NiBr2 in P-3m1 (started as octahedral (1T)) was studied in rev-vdW-DF2, where its E_f equals -0.6 eV per atom. Measurements on it find a formation enthalpy of -212 kJ/mol, or -0.732 eV/atom (CdI2 type).
Sn5Si in P-3m1, no. 164 was studied in DFT-PBEsol, where its G_Hill equals 22.92 GPa, its VRH Young's modulus equals 58.86 GPa, its elastic stiffness c11 equals 78.51 GPa, its elastic stiffness c12 equals 33.33 GPa, its elastic stiffness c13 equals 25.19 GPa and its elastic stiffness c33 equals 84.40 GPa.
Within DFT-PBEsol, monoclinic potassium hexabromostannate ((001)-plane biaxial strain: -0.5%) (remark: doubtful) is found to have an orientationally averaged effective hole mass (harmonic average) of 3.042 m0.
ordered PbSe0.5Te0.5 in R-3m, no. 166 was studied in DFT-PBEsol, where its calculated minimum vertical band gap equals 0.420 eV. In the lab, PbSe0.5Te0.5 (alloy, Fm-3m) shows a band gap of 0.3 eV (300 K, optical gap).
Within GW (G₀W₀@LDA), HfZrO4 in Cmmm (at 12 GPa) is found to have a calculated band gap Eg of 5.7 eV.
Within DFT-PBE, ordered Sc0.25Al0.75N in Pm, no. 6 is found to have a volume of 12 Å³ per atom.
Within GLLB-SC, ScTlMo2O8 in P-3m1, no. 164 (uniaxial strain ε = +2.4% along [0001]) is found to have a calculated band gap Eg of 5.6 eV.
EuPd2Sn2 in P4/nmm was studied in DFT-PBEsol, where its lattice constant a equals 4.536 Å, its lattice parameter c equals 10.69 Å, its crystal density equals 9.090 g/cm^3 and its average nearest-neighbour interatomic distance equals 2.787 Å. In the lab, it shows a = 4.624, c = 10.458 Å (single crystal, single-crystal X-ray diffraction).
Within PBE0, zinc-blende mercury selenide is found to have a calculated minimum vertical band gap of 0.680 eV. Measurements on it find a band gap of 0.0 eV (zero-gap material).
Within DFT-PBEsol, a nanosheet of BiSbSe3 (biaxial in-plane strain ε = +1.2%) is found to have an ionization potential of 5.6 eV.
Within rVV10, SnTiS2Se2 in P3m1, no. 156 ((0001)-plane biaxial strain: -1%) is found to have an energy difference ΔE with respect to the unstrained lattice of 1.991 meV/atom and a mean in-plane stress (negative in compression) of -1.342 GPa.
ordered Ga0.75Al0.25As0.75Sb0.25 in Cm, no. 8 (+1.6% [001] uniaxial strain, lateral dimensions fixed) was studied in DFT-r2SCAN, where its electron band mass equals 0.07 m0.